DFT results

LDA run on Ti (P6/mmm, #191), -1.6% biaxial strain in the (11-20) plane (remark: without LO-TO splitting) finished: highest Γ-point phonon frequency = 229 cm-1
PET-OMat-S (machine-learned potential) run on PtW (P4/nmm, #129) (remark: without LO-TO splitting) finished: highest Γ-point phonon frequency = 197 cm-1
r²SCAN run on iron pyrite (FeS2) (remark: without LO-TO splitting) finished: highest Γ-point phonon frequency = 449 cm-1; vs experiment: highest zone-centre phonon = 430 cm⁻¹ (pyrite, cubic, single crystal, 300 K, micro-Raman)
GGA-PBEsol run on cubic SnBaO3, +1.5% uniaxial strain along [110], other dimensions held (remark: without LO-TO splitting) finished: highest Γ-point phonon frequency = 605 cm-1; vs experiment: SnBaO3 (cubic perovskite, Pm-3m): highest zone-centre phonon = 723 cm⁻¹ (single crystal, LO3 mode, flux-grown, far-IR spectroscopy)